Computed values

[r²SCAN] tetragonal Au1 Ba1 Ge1 Sn2 in I4mm: states at the Fermi level = 0.20 per eV per atom
[r²SCAN] LiTcF5 in C2/c: field gradient Vzz (Li) = -0.088 ×10²¹ V/m², field gradient's asymmetry (Li) = 0.02, quadrupole coupling size (Li) = 0.085 MHz, highest NQR line (Li) = 0.043 MHz, field gradient Vzz (Tc) = 15.5 ×10²¹ V/m², field gradient's asymmetry (Tc) = 0.05
[r2SCAN+U] trigonal Ca1 Ce1 Cl6 Na1 in P-31c: other spins edge below the valence band top = 1.96 eV, other spins edge above the conduction band bottom = 0.81 eV
[r²SCAN] cubic Ga4 La3 Ru4 in I-43m: formation energy = -0.53 eV per atom
[r2SCAN+rVV10] NaSbF4 in P21/c: hole mass (along b) = 2.1 m_e, hole mass (at 3° from the normal to the bc plane) = 2.1 m_e, hole mass (at 3° from c) = 12 m_e
[r2SCAN+rVV10] monoclinic Br4 Cs1 Ga1 Zn1 in P2_1/m: formation energy = -1.20 eV per atom
[r²SCAN] hexagonal As1 Ca1 Pd1 in P-6m2: mean Bader basin volume (Ca) = 13.8 Å³, mean Bader basin volume (Pd) = 24.1 Å³, mean Bader basin volume (As) = 25.8 Å³
[HSE06] Pr2O2Te in I4/mmm (remark: 4f levels left out): computed least direct gap = 2.96 eV, computed band gap with spin-orbit coupling = 2.24 eV, computed least direct gap with spin-orbit coupling = 2.69 eV; vs observed: band gap 2.6 eV (powder, diffuse reflectance)
[r²SCAN] rhombohedral B2 O6 Sr1 Th1 in R-3: distance to the next valence band = 0.34 eV
[r²SCAN] orthorhombic Li1 Na1 Np1 O4 in Imma: formation energy = -2.69 eV per atom
[r2SCAN+U] monoclinic Ag1 F5 Fe1 in C2/c: electrons per atom (filled shells, Ag 4d) = 9.3, band centre from the valence band top (filled shells, Ag 4d) = -2.11 eV, electrons per atom (filled shells, Fe 3d) = 5.5, band centre from the valence band top (filled shells, Fe 3d) = -5.78 eV, electrons per atom (filled shells, F 2p) = 5.7, band centre from the valence band top (filled shells, F 2p) = -3.10 eV
[r2SCAN+rVV10] monoclinic Ge1 S4 Sn2 in P2_1/c: formation energy = -0.45 eV per atom
[r²SCAN] Mg4Pt5In in P4/mmm: reflectance (450 nm) = 56 %, reflectance (550 nm) = 56 %, reflectance (633 nm) = 62 %, reflectance (650 nm) = 63 %
[r²SCAN] trigonal KNaTeO3·3H2O in P31c: electrons per atom (filled shells, K 3p) = 6.0, band centre from the valence band top (filled shells, K 3p) = -11.75 eV, electrons per atom (filled shells, H 1s) = 0.4, band centre from the valence band top (filled shells, H 1s) = -6.79 eV, electrons per atom (filled shells, Te 5s) = 1.3, band centre from the valence band top (filled shells, Te 5s) = -7.74 eV
[HSE06] CaCu2Si in Cmcm: computed band gap = 0.00 eV
[r²SCAN] orthorhombic Cu1 Rh4 Zr3 in Pmmm: resistivity times mean free path along worst axis = 23.5 ×10⁻¹⁶ Ω m²